## Ta5ZrC2 (#12)
r²SCAN results
mean atomic volume: 15.5 Å3/atom

## CaF2 (I4/mmm)
r²SCAN results
mean atomic volume: 11.8 Å3/atom
observed: CaF2 (Fm-3m): volume = 13.58 Å³/atom (diffraction)

## Fe6SiP2 (#174)
r²SCAN results
mean atomic volume: 11.2 Å3/atom

## Pb2S (#194)
r2SCAN+rVV10 results
mean atomic volume: 26.8 Å3/atom

## WFeO3F3 (#146)
r²SCAN results
mean atomic volume: 13.3 Å3/atom

## Cu3Au-type Pd3Mn
r²SCAN results
mean atomic volume: 14.8 Å3/atom
observed: Pd3Mn (I4/mmm): volume = 14.83 Å³/atom (diffraction)

## Sr2CaPbO (P4/mmm)
r2SCAN+rVV10 results
mean atomic volume: 25.6 Å3/atom

## PtSr3Te4 (#12)
r²SCAN results
mean atomic volume: 34.5 Å3/atom